Calculated properties

Within DFT (PBE), wurtzite magnesium telluride (ε_biax = -3% in the (10-10) plane) is found to have a hole conductivity effective mass (directional harmonic mean) of 0.443 m0, a strain-induced change in total energy of 10.01 meV atom⁻¹ and an average in-plane stress (σxx + σyy)/2 (tensile > 0) of -1.544 GPa.
Al2GdHo2 (space group No. 58) was studied in PBE+U, where its a-axis lattice constant equals 8.224 Å, its cell length b equals 8.255 Å and its length of lattice vector c equals 7.624 Å.
Zn2MgO3 (space group No. 8) (44% unlike-species pairs, Cm ordering) was studied in MACE-MPA-0+D3(BJ) (machine-learned potential), where its V/N equals 12.0 Å³ per atom.
trizirconium tetranitride (space group No. 220) was studied in DFT (PBEsol), where its bulk modulus equals 113 GPa. When Zr3N4 (cubic (c-Zr3N4), I-43d) is measured, the bulk modulus is 219 GPa.
Ag3InO2 (space group No. 51) was studied in DFT (PBE), where its formation energy from the elements equals -0.18 eV per atom.
copper iron diselenide (space group No. 111) was studied in DFT (PBEsol) (remark: not the ground state), where its V/N equals 18.4 Å³ per atom. Experimentally, CuFeSe2 (P-42c) has a volume of 21.12 Å³/atom (diffraction).
Ga6AlN7 (space group C2/m) (+0.5% biaxial strain in the (100) plane) was studied in DFT (PBE), where its maximum first-shell bond length around gallium equals 2.176 Å and its (100) out-of-plane strain equals -0.423 %.
RuCo2Si6 (space group P-3m1) was studied in DFT (PBE), where its density of states within about 0.2 eV of the Fermi energy equals 0.351 states/eV per atom.